First-principles data

Q: What does LDA give for C8H4F2O2 [C2/c] (remark: doubtful: it relaxed to a cell whose proportions differ from the given one's by over 8%)?
A: The theoretical energy band gap is 2.8 eV.

Task: estimate the MACE-MPA-0 (machine-learned potential) result for KRb2Ag3O6 [C2/m].
Answer: formation energy from the elements -0.8 eV atom⁻¹

Q: What does PET-OMat-S (machine-learned potential) give for MnPd3Co3Pt [P4mm]?
A: The volume per atom is 14 A^3/atom.

Q: What does PET-OMat-S (machine-learned potential) give for LaAg4In [Cmmm]?
A: The volume per atom is 23 A^3/atom.

Q: What does PBEsol give for TaNi7 [Fm-3m] (-3% [110] uniaxial strain)?
A: The volume per atom is 11 A^3/atom.

Q: What does PET-OMAD-S (machine-learned potential) give for PbCd4S3Se2 [C2/m] (remark: without LO-TO splitting)?
A: The maximum zone-center phonon frequency (no LO-TO splitting) is 232 cm^-1.

Q: What does vdW-DF3-opt1 give for ZrFeRhTl [F-43m]?
A: The density of states N(E) averaged over approximately EF ± 0.2 eV is 0.312 states/eV per atom and the avg. Fermi velocity vF is 2.671 10⁵ m/s.

Q: What does PBEsol give for Pd2B [Pnnm] (-0.8% [010] uniaxial strain)?
A: The volume per atom is 12 A^3/atom.
When unstrained Pd2B (Pnnm) is measured, the volume is 12.47 Å³/atom (diffraction).

Task: estimate the optB86b-vdW result for FeCoSn4 [I422].
Answer: theoretical energy band gap 0.0 eV

Task: estimate the r²SCAN result for Sc5InN6 [P4/mmm].
Answer: a-axis lattice constant 3.205 Å, unit cell dimension c 13.65 Å, ρ 5.016 g/cm³, average nearest-neighbor distance 2.244 Å, minimum first-shell distance around N 2.220 Å and distance from N to its farthest first-shell neighbor 2.360 Å

Task: estimate the LDA result for VMnIrRh [Pmmm] (+4.5% biaxial (001) strain at constant perpendicular cell length) (remark: doubtful).
Answer: local orbital moment on the most magnetic species 0.037 μ_B, elastic strain energy 93.80 meV/atom and mean in-plane stress σ∥ (positive = tensile) 23.51 GPa

Q: What does rVV10 give for C10H9BrN2O [P-1]?
A: The softest optical mode frequency at q = 0 (negative if unstable) is 33.53 cm^-1.

Q: What does LDA give for VGeO4 [I-4]?
A: The density of states N(E) averaged over approximately EF ± 0.2 eV is 0.495 states/eV per atom, the spin polarization near EF is 94.84 % and the largest atomic spin magnetic moment is 0.847 μ_B.

Task: estimate the HISS result for FeCo4Pd [P6/mmm].
Answer: theoretical energy band gap 0.0 eV

Task: estimate the SOGGA result for Ca3SiO [Pnma].
Answer: volume per atom 20 A^3/atom
When it is measured, the volume is 20.98 Å³/atom (diffraction).

Q: What does r²SCAN give for spinel CdIn2O4 [Fd-3m] (at 4 GPa) (remark: doubtful)?
A: The reciprocal of the direction-averaged inverse hole effective mass is 1.719 m_e.

Task: estimate the r²SCAN result for Cu2Ti3O8 [C2/m].
Answer: largest atomic spin magnetic moment 0.657 μ_B

Q: What does TASK give for Ta2Re2STe7 [P3m1]?
A: The net magnetization is 0.0 μB/atom.

Q: What does MACE-MPA-0 (machine-learned potential) give for LuScGa2O6 [P-3]?
A: The volume per atom is 12 A^3/atom.

Task: estimate the SG4 result for Ca2LuAu7P3 [I-4m2].
Answer: density of states N(E) averaged over approximately EF ± 0.4 eV 0.365 states/eV per atom

Q: What does r²SCAN give for Ca2ZnS3 [P-3m1]?
A: The volume per atom is 21 A^3/atom.

Task: estimate the r²SCAN result for Hf11Ru [Immm] (lattice fixed to that of Nb11Ru).
Answer: density of states N(E) averaged over approximately EF ± 0.4 eV 0.972 states/eV per atom

Q: What does PBEsol+DMFT give for VTi3S4Te4 [P3m1]?
A: The theoretical energy band gap is 0.0 eV.

Task: estimate the PBEsol result for Nb3Ru2Mo4 [P-3m1].
Answer: Hill-averaged shear modulus GH 98.93 GPa, Young's modulus (Voigt–Reuss–Hill average) 262.7 GPa, elastic stiffness constant C12 179.4 GPa, elastic stiffness constant C13 199.3 GPa, elastic stiffness constant C33 380.9 GPa and elastic stiffness constant C44 108.1 GPa